DFT results

Q: What does r2SCAN+rVV10 give for CrK₂Cl₆ [I4/mmm, #139]?
A: The energy of formation is -1.76 eV/atom.

Q: What does r2SCAN+U give for KLiO [Cmce]?
A: The energy of formation is -1.61 eV/atom.

Task: estimate the r2SCAN+rVV10 result for SnTe [P63/mmc].
Answer: energy of formation -0.22 eV/atom
Experiment gives SnTe (Fm-3m) a formation enthalpy of -60.6 kJ/mol (give or take 0.043, at 298 K, by mass spectrometry of the vapour).

Q: What does r2SCAN give for Be₂₂Hf₆Li [Fm3̄m, #225]?
A: The energy of formation is -0.20 eV/atom.

Task: estimate the r2SCAN result for BaCuF [R-3m].
Answer: energy of formation -2.00 eV/atom

Q: What does r2SCAN give for Li₂Dy₃O₁₀B₃ [P1, #1]?
A: The energy of formation is -3.13 eV/atom.

Q: What does r2SCAN give for NbP (niobium monophosphide) [P6̄m2, #187]?
A: The energy of formation is -1.10 eV/atom.

Q: What does r2SCAN give for Ga5Si11As4 [Pm]?
A: The energy of formation is -0.14 eV/atom.